Simulation summary

Compound, Space group, Case, Theory, Remark, Result, lab value
Mg3Cd2HgSe6, P3m1, -, MVS, -, electron effective mass m* 0.21 m_0, -
Sc-Ni-Ru-Ir compound Sc6NiRu2Ir3, "C2/m, monoclinic", [010] axis strained uniaxially by +2%, CHGNet 0.3.0 (machine-learned potential), -, volume 17 Å³ per atom, -
Al5P2AsBi2, C2, -, DFT-HSE06, -, calculated smallest valence-to-conduction band gap at the same k-point 1.790 eV; hole eff. mass (directional harmonic avg.) 0.282 m_0, -
ordered Zr0.5Ti0.5NbN2, "Pmmm, orthorhombic", -, DFT-r2SCAN, -, crystal density 7.345 g cm⁻³; mean nearest-neighbour distance 2.169 Å; cell length a 3.122 Å; lattice parameter b 4.425 Å; unit-cell parameter c 6.235 Å; average of the 6 shortest interatomic distances from the Nb site 2.208 Å, -
Sr-Cu-Zn compound SrCu3Zn2, "P6/mmm, hexagonal", -, DFT-r2SCAN, -, crystal density 6.801 g cm⁻³; mean nearest-neighbour distance 2.626 Å; cell length a 5.366 Å; unit-cell parameter c 4.005 Å; average of the 8 shortest interatomic distances from the Cu site 2.607 Å, -
Ta-Nb-Pd compound TaNbPd, "P4/nmm, tetragonal", -, AM05, -, volume 17 Å³ per atom, -
ZrGeC2, "P3m1, trigonal", -, SCAN+rVV10, -, formation energy per atom 0.2 eV atom⁻¹, -
cubic diamond (C), -, [111] axis strained uniaxially by -1.2%, DD-r2SCANH, -, calculated smallest valence-to-conduction band gap at the same k-point 7.138 eV, "unstrained C (diamond, Fd-3m): smallest direct gap 7.35 eV"
FeNi4, Immm, -, SOGGA, -, formation energy per atom 0.0 eV atom⁻¹, -
LaSc2N, R-3m, -, rev-vdW-DF2, -, volume 20 Å³ per atom, -
AlVO4, F-43m, at 4.5 GPa, DFT (LDA), -, calculated smallest valence-to-conduction band gap at the same k-point 3.810 eV, -
Nb-Ir-Pt compound Nb2IrPt5, "I4/mmm, tetragonal", -, DFT-HSE06, -, formation energy per atom -0.7 eV atom⁻¹, -
Zr2Ru3Si (zirconium ruthenium silicide), "R-3m, rhombohedral", -, PBEsol+SOC, -, calculated E_gap 0.0 eV, -
ordered Mg0.25Cd0.75S, "P-43m, cubic", ε_biax = -2.4% in the (001) plane, PET-OMat-S (machine-learned potential), -, lowest ω_opt(Γ) (< 0 if imaginary) 51.09 1/cm, -
Ba2MnZn2As2O2, "I4/mmm, tetragonal", ε_biax = -0.5% in the (001) plane, PET-OMat-S (machine-learned potential), -, volume 20 Å³ per atom, -
Co-Ni-Cu compound CoNi2Cu, "P4/mmm, tetragonal", cell parameters taken from CoPt2Cu, SevenNet-0 (machine-learned potential), -, lowest ω_opt(Γ) (< 0 if imaginary) 62.30 1/cm, -
Rh-Ni-Cu compound RhNiCu, "P4mm, tetragonal", -, DFT (LDA), -, density of states within about 0.2 eV of the Fermi energy 1.586 states/eV per atom; spin polarisation of the electronic states near the Fermi level -12.27 %; maximum local spin moment 0.486 μB, -
antiperovskite Sr3SnO, Pm-3m, +2.4% biaxial strain in the (001) plane, DFT-PBEsol, -, lowest ω_opt(Γ) (< 0 if imaginary) 73.94 1/cm, -
Cd2ZnO3 (cadmium zinc oxide), "Cc, monoclinic", at 2.5 gigapascals, DFT-PBEsol, without LO-TO splitting, ω_max(Γ) 521 1/cm, -
Mo2CoB2 (molybdenum cobalt boride), "Immm, orthorhombic", ε_biax = +1% in the (001) plane, DFT-r2SCAN, -, d_max from B to its first coordination shell 2.088 Å; lattice strain Δd/d_0 of the (001) planes -0.644 %, -
NaGeP, "R3m, rhombohedral", -, DFT (LDA), -, lowest ω_opt(Γ) (< 0 if imaginary) 110.1 1/cm, -
BaCaO2, P4/mmm, -, WC, -, calculated E_gap 2.0 eV, -
Sc-Pd-Al compound ScPd2Al3, "P6/mmm, hexagonal", -, DFT-r2SCAN, -, lowest ω_opt(Γ) (< 0 if imaginary) 45.56 1/cm, -
GaAl2N3 (gallium aluminum nitride), "P4/nmm, tetragonal", at 5 gigapascals, PET-OMAD-S (machine-learned potential), -, "orientation-averaged phonon thermal conductivity at room temperature 24.33 W/m·K; phonon thermal conductivity perpendicular to the c-axis at room temperature 26.63 W/m·K; κ_L,c(300 K) 19.72 W/m·K; mean κ_lat of the monoisotopic crystal at room temperature 24.48 W/m·K", -
Mg-Ti-Pt-Pd compound MgTiPtPd, "F-43m, cubic", -, DFT-r2SCAN, -, cell length a 6.293 Å; crystal density 9.962 g cm⁻³; mean nearest-neighbour distance 2.725 Å, -
Pd5SnSe2 (palladium tin selenide), "I4/mmm, tetragonal", ε_biax = +3% in the (001) plane, rVV10, -, density of states within about 0.2 eV of the Fermi energy 0.557 states/eV per atom; direction-averaged in-plane stress σ_ip (positive for tension) 2.395 GPa, -
ordered CdS0.5Se0.25Te0.25, "C2/m, monoclinic", -, PET-OMat-S (machine-learned potential), -, lowest ω_opt(Γ) (< 0 if imaginary) -39.44 1/cm, -
RuN2, Pnnm, at 6 GPa, DFT-PBEsol, -, density of states within about 0.2 eV of the Fermi energy 0.358 states/eV per atom, -
GaCl (gallium chloride), "Cmcm, orthorhombic", "uniaxially strained by +1.6% along [001], zero transverse strain", B1WC, -, calculated smallest valence-to-conduction band gap at the same k-point 1.065 eV, -
WCdInF6 (tungsten cadmium indium fluoride), "P312, trigonal", -, vdW-DF-cx, "doubtful: the cells may be in different spin or electronic states, so their differences needn't come from the stated change; without LO-TO splitting", ω_max(Γ) 594 1/cm, -
C16 Zr2Ni, -, -, DFT-r2SCAN, -, volume 18 Å³ per atom, volume 18.32 Å³/atom (diffraction)
HfTaNbC3 (hafnium tantalum niobium carbide), "P3m1, trigonal", "(11-20)-plane biaxial strain: +2.4%, cell clamped out of plane", DFT-r2SCAN, -, mean nearest-neighbour distance 2.274 Å; distance from carbon to the closest atom in its first coordination shell 2.244 Å; d_max from C to its first coordination shell 2.364 Å, -